DFT results

rev-vdW-DF2 predicts that C4GeHf2Si3 (space group R3m) has a cell volume per atom of 13.7 A^3/atom.
PET-MAD-S 1.6 (machine-learned potential) predicts that Ba2Sb2Zn (space group Ibam) ((001) biaxial strain, ε = +1%) has a cell volume per atom of 36.3 A^3/atom. As measured, unstrained Ba2Sb2Zn (Ibam) has a volume of 35.37 Å³/atom (200 K, diffraction).
PBE+D3(BJ) gives I-AuBr a cell volume per atom of 27.9 A^3/atom. In experiments on it, the volume is 27.85 Å³/atom (diffraction).
WC gives AgPt (space group P-6m2) a cell volume per atom of 15.8 A^3/atom.
PET-OMat-S (machine-learned potential) predicts that AlP3Sc2 (space group Immm) has a cell volume per atom of 18.1 A^3/atom.
SevenNet-l3i5 (machine-learned potential) gives CdHgSe3Zn (space group Imm2) a cell volume per atom of 28.0 A^3/atom.
PET-MAD-S 1.6 (machine-learned potential) predicts that GeHfO8SiZr (space group I-4) ([001] axis strained uniaxially by -0.8%) has a cell volume per atom of 10.0 A^3/atom.
PET-OMAD-S (machine-learned potential) predicts that Ga2InP3 (space group P3m1) ((0001) biaxial strain, ε = -0.75%) has a cell volume per atom of 21.6 A^3/atom.
DFT (PBEsol) predicts that STeZn2 (space group P-4m2) has a cell volume per atom of 23.3 A^3/atom.
PET-MAD-S 1.6 (machine-learned potential) gives sulvanite-type Cu3NbS4 a cell volume per atom of 20.8 A^3/atom. Experimentally, it has a volume of 20.80 Å³/atom (294 K, diffraction).
MACE-MPA-0 (machine-learned potential) predicts that VTaO4 (space group I-4m2) (-1% biaxial strain in the (110) plane) has a cell volume per atom of 12.7 A^3/atom.
PET-OMAD-S (machine-learned potential) predicts that Ca2N (space group R-3m) has a cell volume per atom of 24.8 A^3/atom. Measurements on it find a volume of 24.02 Å³/atom (298 K, diffraction).
DFT-LDA predicts that NbMoS4 (space group P-6m2) has a cell volume per atom of 17.5 A^3/atom.
DFT (PBEsol) gives Cd4Zn2S3Se3 (space group P3m1) a cell volume per atom of 24.4 A^3/atom.
DFT (PBE) predicts that HfZrO4 (space group I41/a) has a cell volume per atom of 11.4 A^3/atom.
DFT (PBE) predicts that HfN6Nb5 (space group Cmmm) has a cell volume per atom of 11.0 A^3/atom.
PBE+U gives CoF9FeSr2 (space group P21) a cell volume per atom of 14.3 A^3/atom.
DFT (PBEsol) predicts that beta-Ga2O3 (space group C2/m) ((001) biaxial strain, ε = +1.2%) has a cell volume per atom of 10.7 A^3/atom. When unstrained Ga2O3 (C2/m) is measured, the volume is 10.44 Å³/atom (273 K, diffraction).
DFT-LDA gives GeSi5 (space group P3m1) (pressure: 4 GPa) a cell volume per atom of 19.1 A^3/atom.
SevenNet-l3i5 (machine-learned potential) gives Mg3O7Zn4 (space group R3m) ((11-20) biaxial strain, ε = +2%) a cell volume per atom of 12.6 A^3/atom.
DFT (PBEsol) gives COSSi2 (space group Cc) ([010] axis strained uniaxially by -1.6%) a cell volume per atom of 15.5 A^3/atom.
PBE+D3(BJ) predicts that AsBiClCu (space group R3m) (pressure: 2 GPa) has a cell volume per atom of 25.3 A^3/atom.
MACE-MPA-0 (machine-learned potential) predicts that Co5RuTaTi (space group Pmm2) has a cell volume per atom of 12.4 A^3/atom.
DFT (PBE) gives K (space group Im-3m) a cell volume per atom of 73.7 A^3/atom. As measured, K (Im-3m) has a volume of 75.62 Å³/atom (diffraction).
PET-OMAD-S (machine-learned potential) predicts that GePd2Pt2Si3 (space group Pm) ((001) biaxial strain, ε = -4.5%) has a cell volume per atom of 14.5 A^3/atom.
DFT-LDA predicts that GaO4ScZn (space group R3m) has a cell volume per atom of 10.9 A^3/atom.
DFT (PBE) predicts that Ru3Si3VZr2 (space group Amm2) ((001) biaxial strain, ε = -2.4%) has a cell volume per atom of 14.8 A^3/atom.
DFT (PBEsol) gives B2 AuZn (space group Pm-3m) ((001) biaxial strain, ε = -1.2%) a cell volume per atom of 15.3 A^3/atom. Measurements on unstrained AuZn (Pm-3m) find a volume of 15.58 Å³/atom (diffraction).
DFT (PBEsol) gives Ba2O6RuTa (space group P4/mmm) ((001) biaxial strain, ε = +1%) a cell volume per atom of 13.4 A^3/atom.
DFT (PBEsol) gives HfPtTaZn (space group P4mm) a cell volume per atom of 16.8 A^3/atom.
DFT (PBE) predicts that Al2LaO6Y (space group R32) ((0001) biaxial strain, ε = -1.6%) has a cell volume per atom of 10.5 A^3/atom.
DFT (PBEsol) gives delafossite CuInO2 (space group R-3m) ((11-20) biaxial strain, ε = -1.6%) a cell volume per atom of 13.5 A^3/atom. Measurements on unstrained CuInO2 (R-3m) find a volume of 13.60 Å³/atom (diffraction).